Simulation summary

PBE gives CuBi₂ScSe₅ [P3m1, No. 156] (remark: doubtful: the gap is so narrow that the bands may be crossed or inverted) a calculated smallest direct gap of 0.145 eV.
PBEsol predicts that a 2D form of Sn₂ZnO₃ (biaxial in-plane strain ε = +4%) has an electron affinity of 2.94 eV.
PBE gives elemental potassium [Fm3̄m, No. 225] a volume of 73.9 Å³ per atom. Experimentally, K (Im-3m) has a volume of 71.77 Å³/atom (66 K, diffraction).
PBEsol predicts that CaZn3O4 [I-42m] has a calculated band gap of 1.45 eV.
LDA gives Sn₃Nb₃C₄Ge₂ [P3m1, No. 156] (remark: doubtful: it includes the strain energy of another functional's geometry) a formation energy of 0.55 eV per atom.
PBE predicts that Zr₃S [R3̄c, No. 167] has a calculated band gap of 0.00 eV.
rev-vdW-DF2 predicts that Pt₃SSe₅ [P3m1, No. 156] has a density of states within about 0.2 eV of the Fermi level of 0.215 states/eV per atom.
HSE06 predicts that ordered Ba₀.₅Sr₀.₅ZrTe₃ [P6̄m2, No. 187] has a calculated band gap of 0.00 eV.